Ga3Al3B2P8 (R3m, rhombohedral) / r2SCAN meta-GGA / hole mass (harmonic mean over directions) 0.345 m_e
Na2CdCl4 (Cmmm) / DFT (PBEsol) (remark: without LO-TO splitting) / highest zone-center phonon frequency 220 cm⁻¹
In2Al5As4P3 (R3m, rhombohedral) / GFN1-xTB (tight binding) / volume 22.7 Å³ per atom
CaPtSiGe2 (I4mm, tetragonal) / AM05 / volume 18.9 Å³ per atom
RbMgBiCl6 (P312) / r²SCAN+rVV10 / volume 31.2 Å³ per atom
FeS (P63/mmc, hexagonal) / r2SCAN meta-GGA / density of states within about 0.2 eV of the Fermi level 0.808 states/eV per atom
Zn2SSe (P-4m2, tetragonal), (001) in-plane biaxial strain of +2.4% / r2SCAN meta-GGA / energy relative to the unstrained cell 6.307 meV/atom / mean in-plane stress, positive in tension 1.950 GPa
Rb2Te5 (C2/m, monoclinic), in the Cs2Te5 lattice / HSEsol / theoretical smallest direct gap 1.299 eV
AgCuZnSiTeSe3 (P1, triclinic) / r2SCAN meta-GGA / formation energy -0.39 eV per atom
Co2Sn2Ge (P-3m1, trigonal) / HSE06 hybrid DFT / formation energy 0.25 eV per atom
ScZrRuPt (F-43m, cubic), (001) in-plane biaxial strain of -1% / HSE06 hybrid DFT / volume 17.6 Å³ per atom
KLiTe (P-6m2, hexagonal) / DFT (PBEsol) / lowest optical phonon at the zone centre (negative if imaginary) 92.27 cm⁻¹ / mean electronic relative permittivity 4.404 / long-wavelength refractive index (mean over directions) 2.099 / birefringence (extraordinary less ordinary index) -0.073
Mg5ZnTe6 (P31m, trigonal) / PET-OMat-S+D3(BJ) (machine-learned potential) / transverse speed of sound in a polycrystal 1.717 km/s / elastic Debye temperature 180.8 K
MgMoBr6 (R-3) / HSE06 hybrid DFT / bulk modulus 23 GPa
CsYLuF7 (Amm2, orthorhombic), in the CsLuScF7 lattice / SOGGA / theoretical band gap 6.21 eV
Sn4SSeTe2 (Pmm2, orthorhombic) / PET-MAD-S 1.6 (machine-learned potential) / formation energy -0.33 eV per atom
NbZr3N4 (Pmmm, orthorhombic) / DFT (PBEsol) / volume 11.5 Å³ per atom
Mo2Pb3Sb (Fmm2, orthorhombic) / HSE06 hybrid DFT / density of states within about 0.2 eV of the Fermi level 0.374 states/eV per atom / shear modulus (Hill average) 73.44 GPa / Young's modulus (Hill average) 182.4 GPa / Poisson's ratio (Hill average) 0.242 / longitudinal speed of sound in a polycrystal 4.257 km/s / transverse speed of sound in a polycrystal 2.484 km/s
InAgSSe (R-3m, rhombohedral) / DFT (PBEsol) / formation energy -0.32 eV per atom
half-Heusler MgPtSn / WC / density of states within about 0.2 eV of the Fermi level 0.430 states/eV per atom / mean Fermi velocity 9.621 10⁵ m/s
CuAl3P2Se2 (P-4m2, tetragonal) / r²SCAN+D3(BJ)-ATM (remark: doubtful) / static dielectric constant 9.1
Pt3Ru3GeSi2 (P-62m, hexagonal) / HSE06 hybrid DFT / density of states within about 0.2 eV of the Fermi level 0.538 states/eV per atom
Ta5W (P4/mmm) / optB86b-vdW / density of states within about 0.2 eV of the Fermi level 1.156 states/eV per atom
2H-WS2 (P63/mmc, hexagonal), +0.75% strain applied along the [11-20] axis / PET-OMat-S+D3(BJ) (machine-learned potential) / volume 17.7 Å³ per atom [expt.: unstrained WS2 (P63/mmc): volume = 17.68 Å³/atom (diffraction)]
Mg4Cu3Ga (P4/mmm, tetragonal) / r²SCAN+SOC / formation energy -0.08 eV per atom
Fe8In (I4/mmm) / DFT (PBEsol) / transverse speed of sound in a polycrystal 3.036 km/s / elastic Debye temperature 440.5 K
Mg2NiN2 (C2/m, monoclinic) / DFT (PBEsol) (remark: without LO-TO splitting) / highest zone-center phonon frequency 714 cm⁻¹
Co8N (Fm-3m, cubic) / DFT-LDA / density of states within about 0.2 eV of the Fermi level 1.222 states/eV per atom / spin polarisation near the Fermi level -52.66 % / largest spin moment on one atom 1.825 μB
Ca2H2BrI (P4mm) / r²SCAN+D3(BJ) (remark: doubtful) / hole mass (harmonic mean over directions) 0.830 m_e
ilmenite-type ZnTiO3, (0001) in-plane biaxial strain of +2.4% / r²SCAN+D3(BJ)-ATM / volume 10.5 Å³ per atom
ZnMg (R-3m) / HSE06 hybrid DFT / theoretical band gap 0.00 eV [expt.: ZnMg (oP4 (AuCd type), Pmma): band gap = 0 eV (a metal, no gap)]
ReAlSi (P4/nmm, tetragonal) / r2SCAN meta-GGA / formation energy -0.53 eV per atom